Calculated properties

Zr-Ag-Al-Ga compound Zr2Ag2AlGa [P-6m2] / r2SCAN+SOC / calculated band gap: 0.00 eV
KRbRuO2Cl4 [I-4m2] / GGA-PBEsol / calculated band gap: 1.40 eV
Ti-Co-Al compound Ti2CoAl8 [P4/mmm] / HISS+SOC / calculated band gap: 0.00 eV
wurtzite boron arsenide / HSE06 / calculated band gap: 1.80 eV [observed: BAs (zincblende, F-43m): band gap 1.83 eV (single crystal, UV-Vis transmission)]
R-niobia, -3% [001] uniaxial strain / HSE06 / calculated band gap: 3.52 eV [observed: Nb2O5 (phase not stated): band gap 3.4 eV (n-type)]
indium gallium molybdenum oxide InGaMo2O8 [P-3m1] / HSE06 / calculated band gap: 4.12 eV
delafossite LaCuO2 [R-3m] / GGA-PBEsol / calculated band gap: 2.41 eV
Ga7P2As4Sb [R3m] / r2SCAN+D3(BJ) / calculated band gap: 0.21 eV
AuSnAs [P3m1] / r²SCAN / calculated band gap: 0.00 eV
FrRbTiCl6 [F-43m], on the lattice of FrCsTiCl6 / HSE06 / calculated band gap: 3.69 eV
Hf-Zr-Ni-Al compound HfZrNi4Al2 [P-6m2] / HSE06 / calculated band gap: 0.00 eV
BeCd4Se3Te2 [Imm2], at 3 GPa / BLYP / calculated band gap: 0.65 eV